In$_2$N$_6$Sc$_3$Y (Pmm2), neutral N interstitial, 24 atoms per supercell, pure elements as reference / LDA (remark: doubtful: it includes the strain energy of another functional's geometry) / energy of formation 1.10 eV
Ni2Cu3 (R-3m) / r²SCAN / calculated VBM–CBM gap 0.00 eV
Ge$_4$Si$_3$Sn (P3m1), neutral Sn interstitial, simulation box of 32 atoms / PBE / N(E) within ~0.4 eV of E$_F$ 0.143 states/eV per atom
InGa4As5 (Cm), neutral As vacancy (site 2 of 5), 30-atom cell / PBE+D3(BJ) (remark: doubtful: the moment doesn't fit the electron count, so bands are partly filled on this k-mesh) / net spin magnetic moment per cell 0.778 μ_B / maximum local spin moment 0.185 μ_B
Bi$_3$Li$_4$Mg (I4/mmm) / RPBE (remark: doubtful: the cell and its end members may not have kept one structure) / formation energy referenced to the P4/mmm phases of LiBi and LiMg -24.79 meV atom⁻¹
Cd2HgSeTe2 (P3m1) / LDA / volume per atom 31.7 Å^3/atom
B1 CTa, (110)-oriented surface, film 9.4 angstroms in thickness / PBEsol / surface formation energy 3.58 J/m² [measured: CTa (phase not stated): mean surface energy = 1.29 J/m² (1373 K)]
CaGe$_2$O$_5$ (P$\bar{1}$) / PBEsol / formation enthalpy -2.21 eV atom⁻¹
AsNb$_2$P (Imm2), (100)-oriented surface, film 5.0 angstroms in thickness / PBEsol / surface formation energy 2.69 J/m²
AlAsIn$_2$Sb$_2$ (P3m1), neutral In-on-Sb antisite (next to 3 Al and 1 In), simulation box of 24 atoms / PBEsol / average nearest-neighbor outward relaxation at the defect site 0.005 Å / largest displacement of a host atom 0.096 Å
In$_2$N$_3$Sc (Cmc2$_1$) / r²SCAN / volume per atom 15.2 Å^3/atom
H$_6$MgSr$_2$ (P$\bar{3}$m1), neutral Li in an interstitial position, simulation box of 27 atoms / SCAN (remark: doubtful) / net spin magnetic moment per cell 0.256 μ_B / maximum local spin moment 0.009 μ_B
CuS$_2$Sc (P3m1), (11$\bar{2}$0)-oriented surface, film 9.4 angstroms in thickness / HSE06 / calculated minimum direct band gap 2.227 eV [measured: bulk CuS2Sc (P3m1): smallest direct gap = 2.3 eV (optical absorption)]
BiSbSeTe2 (R3m), sheet, 1 layer / HSE06@PBE (remark: doubtful) / IP 5.32 eV
GaNbO4 (C2/m), (100) surface, 11.9 Å film / PBEsol / CBM depth below vacuum 4.42 eV
HfSiO4 (P2) / PBE (remark: doubtful: it includes the strain energy of another functional's geometry) / formation enthalpy -3.05 eV atom⁻¹ [measured: HfSiO4 (hafnon (zircon structure), I41/amd): formation enthalpy = -2050.6 kJ/mol (298 K, drop solution calorimetry)]
Mo2S3Se (P3m1), P substituting for S (site 3 of 3), 1 in 12 / PBE+D3(BJ) / substitutional energy 1.63 eV
GaS (P63mc), sheet, 1 layer / r²SCAN+D3(BJ) / CBM depth below vacuum 3.69 eV
Ni3Ga4 (C2/m), (001) surface, 4.6 Å film / r²SCAN+rVV10 / surface formation energy 1.49 J/m²
RbBe2BO3F2 (R32), neutral B vacancy, 36-atom cell, from the pure elements / r²SCAN / energy of formation 12.20 eV
O$_4$RhTa (I4$_1$md), (110)-oriented surface, film 7.1 angstroms in thickness / HSE06@PBE / calculated VBM–CBM gap 2.09 eV
hexagonal GaMn$_3$, (0001)-oriented surface, film 6.3 angstroms in thickness / PBE (remark: not the ground state; doubtful: the cells may be in different spin or electronic states, so their differences needn't come from the stated change) / N(E) within ~0.2 eV of E$_F$ 1.017 states/eV per atom / electron spin polarization in an energy window around E$_F$ -47.36 % / maximum local spin moment 2.587 μ_B
γ-Ge3N4 (Fd-3m), neutral Ge vacancy (4-fold site), 28-atom cell, Ge-rich / PBE / energy of formation 7.49 eV
C, N at a substitutional site in a sheet, 1 out of 32 / HSE03 (remark: doubtful) / net spin magnetic moment per cell 0.500 μ_B / maximum local spin moment 0.045 μ_B